Simulation summary

PbZrO₃ (PZO) in P4mm, tetragonal ((100) plane strained biaxially by +0.75%) was studied in GGA-PBE, where its energy relative to the unstrained cell equals 0.873 meV/atom and its mean in-plane stress, positive in tension equals 1.472 GPa.
KYF₄ (potassium yttrium tetrafluoride) in R-3m, rhombohedral was studied in GGA-PBE (remark: doubtful), where its hole mass (harmonic mean over directions) equals 4.332 m_e.
ferroelectric LiNbO3 in R3c (+1.2% uniaxial strain along [0001]) was studied in PET-MAD-S 1.6+D3(BJ) (machine-learned potential), where its energy relative to the unstrained cell equals 0.932 meV/atom and its uniaxial stress, positive in tension equals 2.374 GPa.
Experiment gives Si0.5Ge0.5 (diamond-type random alloy, Fd-3m) a highest zone-centre phonon of 490 cm⁻¹ (film, 300 K, Raman scattering). Within GFN1-xTB (tight binding), SiGe in Ama2, orthorhombic (uniaxially strained by -0.8% along [100]) (remark: without LO-TO splitting) is found to have a highest zone-center phonon frequency of 436 cm-1.
ZrTa3C4 in R-3m was studied in r²SCAN, where its volume equals 11.6 Å³/atom.
Within GGA-PBEsol, AuNiO₂ in P-4m2, tetragonal (uniaxially strained by +3.6% along [110]) is found to have a calculated band gap of 0.00 eV.
Within MS2, In₂SbAs in Cm, monoclinic (Cm-ordered) is found to have a formation energy of -0.14 eV/atom.
Within PBE+D3(BJ), HfMoS₄ in Pm, monoclinic is found to have a density of states within about 0.2 eV of the Fermi level of 0.543 states/eV per atom.
In experiments on BeO (P63mc), the formation enthalpy is -609.6 kJ/mol (wurtzite, 298 K). α-beryllia was studied in GGA-PBE, where its formation energy equals -2.70 eV/atom.
TaNbP2 in Imm2 (+1% biaxial strain in the (001) plane) was studied in LAK, where its calculated band gap equals 0.00 eV.
HfTi₃Si₄ in Pm, monoclinic (+3% (001) biaxial strain, out-of-plane dimension fixed) was studied in r²SCAN, where its calculated band gap equals 0.00 eV.
TaVMoP₃ in P-6, hexagonal was studied in PET-OMAD-S (machine-learned potential), where its volume equals 14.1 Å³/atom.
Sn₂SiC in R3m, rhombohedral was studied in rev-vdW-DF2, where its volume equals 20.3 Å³/atom.
In experiments on AlSb (phase not stated), the band gap is 1.6 eV (indirect, conduction minimum near X). Within HSE, wurtzite aluminum antimonide is found to have a calculated band gap of 1.58 eV.
Within PET-MAD-S 1.6 (machine-learned potential), In₄GaAlP₆ in Cm, monoclinic is found to have a shear modulus (Hill average) of 36.24 GPa, a Young's modulus (Hill average) of 92.52 GPa, a Poisson's ratio (Hill average) of 0.277, a Vickers hardness (empirical estimate) of 5.472 GPa, a longitudinal speed of sound in a polycrystal of 5.218 km/s and a transverse speed of sound in a polycrystal of 2.900 km/s.
Within HSE06@PBE, Mo4SSeTe6 in Pm (+0.5% uniaxial strain along [010]) is found to have a calculated smallest direct gap of 1.129 eV.
Within MACE-MPA-0+D3(BJ) (machine-learned potential), AlGa2N3 in Imm2 is found to have a formation energy of -0.93 eV/atom.
Within MACE-MPA-0 (machine-learned potential), CuTaO₃ in R-3c, rhombohedral is found to have an elastic Debye temperature of 431.6 K.
Within HSE06@PBE, BaB2ZrO6 in R-3 (-3% biaxial strain in the (0001) plane, other dimensions held) is found to have a calculated smallest direct gap of 6.992 eV.
NaFeN in P6₃mc, hexagonal ((10-10) plane strained biaxially by +1%) was studied in PET-OMat-S+D3(BJ) (machine-learned potential), where its energy relative to the unstrained cell equals 1.238 meV/atom and its mean in-plane stress, positive in tension equals 1.425 GPa.
Eu₂STe in P4/mmm, tetragonal (uniaxially strained by +1% along [001]) was studied in GGA-PBEsol (remark: doubtful), where its density of states within about 0.2 eV of the Fermi level equals 0.059 states/eV per atom and its spin polarisation near the Fermi level equals 98.45 %.
W₂TeO₉ in Cmmm, orthorhombic was studied in PET-OMat-S (machine-learned potential), where its lowest optical phonon at the zone centre (negative if imaginary) equals 38.99 cm⁻¹.
Hf2Ti3N5 in C2/m (-2.4% biaxial strain in the (001) plane) was studied in WC, where its volume equals 10.0 Å³/atom.
Within GGA-PBEsol, Lu₂Zr₂O₇ pyrochlore is found to have a Poisson's ratio (Hill average) of 0.280, a longitudinal speed of sound in a polycrystal of 6.244 km/s, a transverse speed of sound in a polycrystal of 3.451 km/s and an elastic Debye temperature of 492.1 K.
Experiment gives InGaO3 (β-Ga2O3 type, C2/m) a band gap of 3.3 eV (approximate). Within HSE06+D3(BJ)-ATM, InGaO₃ in R32, rhombohedral is found to have a calculated band gap of 3.37 eV.
W₃Ni₂Al₄ in C222, orthorhombic was studied in EAM (force field), where its volume equals 16.0 Å³/atom.
Within r²SCAN, Li₄CoZnIn₂ in R3m, rhombohedral ((10-10) plane strained biaxially by -1.6%) is found to have a density of states within about 0.2 eV of the Fermi level of 0.416 states/eV per atom.
Within PBE+D3(BJ), ScB5N6 in R32 is found to have a volume of 9.4 Å³/atom.
Experiment gives unstrained CaB6 (Pm-3m) a volume of 10.21 Å³/atom (diffraction). CaB₆ (calcium hexaboride) in Pm-3m, cubic (uniaxially strained by -0.75% along [001]) was studied in MACE-MPA-0+D3(BJ) (machine-learned potential), where its volume equals 9.8 Å³/atom.
Within PBE0, TiSiC₂ in P3m1, trigonal is found to have a calculated band gap of 2.10 eV.
Sn2ZrTiO6 in Pmm2 was studied in HSE03, where its calculated smallest direct gap equals 2.637 eV.
Within GGA-PBEsol, LuGaO3 in Cm is found to have a lowest optical phonon at the zone centre (negative if imaginary) of 86.37 cm⁻¹, a mean electronic relative permittivity of 3.316 and a long-wavelength refractive index (mean over directions) of 1.821.